First-principles data

## (0 1 0)-oriented monoclinic CaMg3Zn surface (space group P21/m), 6.4 Å thick film
r2SCAN results
mean distance to the nearest neighbour: 2.826 Å
distance between the film's outermost nuclei: 4.152 Å
shortest distance between two atoms: 2.730 Å

## tetragonal Sr2FeO3Cl (space group P4/nmm)
r2SCAN results
density of states within about 0.4 eV of the Fermi level: 0.109 states/eV per atom
spin polarisation near the Fermi level: -47.75 %
largest spin moment on one atom: 3.982 μB
measured: ordered moment = 3.93 μB (for Fe, at 4 K, by neutron diffraction, on a powder)

## (0 0 1)-oriented cubic SrAuP surface (space group P213), 13.1 Å thick film
HSE06 results
mean distance to the nearest neighbour: 2.601 Å
distance between the film's outermost nuclei: 12.59 Å
shortest distance between two atoms: 2.330 Å

## (0 1 0)-oriented monoclinic La2ZnIrO6 surface (space group P21/c), 8.6 Å thick film
r2SCAN results
surface energy: 1.38 J/m2

## YV6Sn6 (space group P6/mmm), Sb substituting for Sn (6-fold site), 1 in 18
r2SCAN+SOC results
density of states within about 0.4 eV of the Fermi level: 0.569 states/eV per atom

## BaCaSn2O6 (space group Pmn21), neutral O vacancy (site 2 of 4), 40-atom cell
HISS results
remark: doubtful
calculated widest gap near the Fermi level: 2.257 eV

## monoclinic ordered Hg0.5Zn0.5S0.75Se0.25 (space group Cm)
PBEsol results
hole mass (harmonic mean over directions): 0.140 m_e
shear modulus (Hill average): 21.95 GPa
Young's modulus (Hill average): 59.18 GPa
Poisson's ratio (Hill average): 0.348
longitudinal speed of sound in a polycrystal: 3.836 km/s
transverse speed of sound in a polycrystal: 1.851 km/s

## Mg2Mo3O8 (space group P63mc), Be substituting for Mg (4-fold site), 1 in 4
r2SCAN results
remark: doubtful: this method may have relaxed the cell to another structure than the given one
lattice constant a: 5.682 Å
lattice constant c: 10.13 Å
mean distance from the doped site to its 4 nearest neighbours: 1.684 Å
change in volume per atom: -4.355 %

## orthorhombic Ca5NbN4F2 (space group Amm2), antimony incorporated on the niobium sublattice (Sb_{Nb}), 1/4 substitution
r2SCAN+D3(BJ)-ATM results
remark: doubtful: the cells may differ in a second way, such as a distortion that only some of them made, so their differences needn't come from the stated change
density of states within about 0.4 eV of the Fermi level: 0.156 states/eV per atom

## Pt4Ni3Al2 (space group C2/m), neutral Ni vacancy (next to 4 Al and 8 Pt), 36-atom cell
PBEsol results
density of states within about 0.4 eV of the Fermi level: 0.934 states/eV per atom
spin polarisation near the Fermi level: -1.47 %
net spin moment of the cell: 0.301 μB
largest spin moment on one atom: 0.080 μB

## orthorhombic BaRu2O6 (space group Pbam)
mBEEF results
density of states within about 0.4 eV of the Fermi level: 0.651 states/eV per atom

## (1 0 0)-oriented tetragonal Ca2AsH surface (space group P4/nmm), 6.5 Å thick film
HSE06 results
calculated smallest direct gap: 2.074 eV